DFT results

monoclinic SnGeSi4N8 (Pm), -3% (001) biaxial strain, out-of-plane dimension fixed | GFN1-xTB (tight binding) (remark: doubtful) | directionally averaged hole effective mass (harmonic mean) 4.974 m_0
tetragonal Sr2PbSnF8 (P4mm) | HSE06@PBE | theoretical E_g (direct) 4.400 eV
Ba3NiTa2O9 (P-3m1) | WC (remark: doubtful: it includes the strain energy of another functional's geometry) | formation enthalpy -2.96 eV/atom
tetragonal Hf2CO2 (I4/mmm) | PBE+D3(BJ) (remark: doubtful) | DOS near E_F (about ±0.2 eV) 0.051 states/eV per atom
orthorhombic AlB5P6 (Amm2), at a pressure of 2 GPa | DFT (PBEsol) | DOS near E_F (about ±0.4 eV) 0.084 states/eV per atom
Ge2SSe (Pmn21), -0.8% biaxial strain in the (010) plane | rev-vdW-DF2 | m_e* 0.29 m_0
IrCuAl6 (P-6m2), at 10 GPa | revPBE | cell volume per atom 14.7 Å³/atom
monoclinic LuNbO4 (P2/c) | DFT (PBE) | theoretical E_g (direct) 3.589 eV
tetragonal GdTiO2S (P4/mmm) | r2SCAN+rVV10 | maximum atom-resolved spin moment 6.719 μ_B
Gd3CoAu (C2/m) | PBE+U | cell volume per atom 25.2 Å³/atom
KAgCl2 (P-3m1) | PBE+D4 | cell volume per atom 25.5 Å³/atom
wolframite NiWO4, +1.5% uniaxial strain parallel to [001] | DFT (PBEsol) | length of lattice vector a 4.507 angstrom | lattice constant b 5.602 angstrom | unit-cell parameter c 4.966 angstrom | D_calc 8.119 g/cm3 | avg. NN distance r_NN 1.883 angstrom | min. W–1NN distance 1.813 angstrom; vs experimental value: NiWO4 (monoclinic wolframite, P2/c): a = 4.599, c = 4.907 Å (diffraction, on the paper's own axes)
tetragonal Cu2InGaSe4 (I-4), +4.5% uniaxial strain parallel to [001] | HSE03 | theoretical E_g 0.71 eV
orthorhombic CrNbO4 (Cmmm), uniaxially strained by +2.25% along [010], zero transverse strain | DFT (r2SCAN) | total magnetic moment per atom 0.50 μB/atom
rhombohedral ordered Sn0.5Ge0.25Si0.25 (R3m) | DFT (PBE) | length of lattice vector a 4.311 angstrom | unit-cell parameter c 21.67 angstrom | D_calc 4.830 g/cm3 | avg. NN distance r_NN 2.617 angstrom
Mo3TiS5Se3 (P3m1), on the lattice of Hf3TiS5Se3 | HSEsol | theoretical E_g 0.00 eV
TiSi3O8 (P3m1) | revTPSS (remark: doubtful: it includes the strain energy of another functional's geometry) | formation enthalpy -2.82 eV/atom
Fe2CoNi (Pmma), +2% biaxial strain in the (010) plane | SevenNet-l3i5 (machine-learned potential) | energy relative to the unstrained structure 4.338 meV per atom | mean biaxial stress (tension positive) 2.630 GPa
tetragonal ordered Hf0.75Zr0.25O2 (P-4m2), +2.4% (001) biaxial strain, out-of-plane dimension fixed | DFT (PBE) | avg. NN distance r_NN 2.088 angstrom | min. Hf–1NN distance 2.086 angstrom | longest Hf–neighbour distance in the first coordination sphere 2.087 angstrom
Pb4SSe3 (Pm), at 2 GPa | rev-vdW-DF2 | theoretical E_g 0.17 eV
TiNb2TaC4 (P2/m), +3% uniaxial strain along [100] | DFT (PBE) | DOS near E_F (about ±0.2 eV) 0.355 states/eV per atom | energy relative to the unstrained structure 13.69 meV per atom | uniaxial stress (tension positive) 13.33 GPa
GeI2, sheet | PBE+SOC | theoretical E_g (direct) 2.394 eV
Ga2Al2PAs3 (P-4m2), -1% biaxial strain in the (001) plane | DFT (r2SCAN) | strain perpendicular to the (001) plane 0.896 %
orthorhombic Pt2PbSi (Pmc21) | DFT (PBEsol) | cell volume per atom 19.4 Å³/atom